DFT results

According to HSE06, half-Heusler YPtSb has a computed Eg (direct) of 0.79 eV and a computed SOC-corrected band gap of 0.57 eV. Measurements on it find a band gap of 0.16 eV (high-temperature resistivity).
According to HSE06, Li5MgSbSe2 (Imm2) has a computed Eg (direct) of 2.12 eV and a computed SOC-corrected band gap of 2.09 eV.
At the r2SCAN+rVV10 level, HgGa2SnAsP3 (Cm) shows a computed Eg (direct) of 0.69 eV.
At the HSE06 level, ordered ZnIn₀.₅Al₁.₅Se₄ (C2) shows a computed Eg (direct) of 2.77 eV and a computed SOC-corrected band gap of 2.64 eV.
At the HSE06 level, CoAlO3 (R-3) shows a computed Eg (direct) of 4.54 eV, a theoretical density of 5.26 g cm⁻³ and an energy relative to competing phases of 65 meV/atom.
At the HSE06 level, luzonite-type In₀.₇₅Ga₀.₂₅As (P4̄3m) shows a computed Eg (direct) of 0.58 eV and a computed SOC-corrected band gap of 0.45 eV. Measurements on In0.75Ga0.25As (alloy, F-43m) find a band gap of 0.57 eV (12 K, band-to-band photoluminescence peak).
At the HSE06 level, Na2CoN (P-3m1) shows a computed Eg (direct) of 2.24 eV.
According to HSE06, Ba3GeO (Pnma) has a computed Eg (direct) of 0.59 eV and a computed SOC-corrected band gap of 0.57 eV. In experiments on it, the optical gap is 0.58 eV (at an unstated temperature, by diffuse reflectance, on a polycrystal) and the band gap is 0.58 eV (orthorhombic inverse perovskite, ceramic, 300 K, diffuse reflectance).